Simulation summary

WZn12 (Im-3) by BLYP → density of states within about 0.4 eV of the Fermi energy 0.289 states/eV per atom
Y6ScAlN8 (P2/m) by GW (G0W0 from HSE06) → calculated smallest valence-to-conduction band gap at the same k-point 1.171 eV, median photon energy hν for optical transitions 6.086 eV
CsRb2Au3Sb2 (#166) by PET-OMat-S (machine-learned potential) → frequency of the lowest Γ-point optical mode (negative values denote imaginary frequencies) 28.74 cm^-1
TiFeGa (#107) by LDA → magnetic moment 0.31 Bohr magnetons per atom
Al3NiPt (#156) by PBEsol → second-order elastic constant C33 308.7 GPa, second-order elastic constant C44 87.88 GPa, Poisson's ratio (Voigt–Reuss–Hill average) 0.267, polycrystalline longitudinal sound velocity 5.903 km/s, transverse wave speed c_T in a polycrystalline solid 3.329 km/s, Θ_D (elastic) 449.8 K
TiRu4Al3 (#65) by PBEsol (remark: doubtful: it relaxed to a cell whose proportions differ from the given one's by over 8%) → cell volume per atom 13.5 Å³/atom
BaAu (#62) by PET-MAD-S 1.6 (machine-learned potential) → cell volume per atom 33.2 Å³/atom [lab value: volume 32.83 Å³/atom (diffraction)]
Au2CuAlTe4 (#42) by PBEsol → calculated electronic band gap 0.00 eV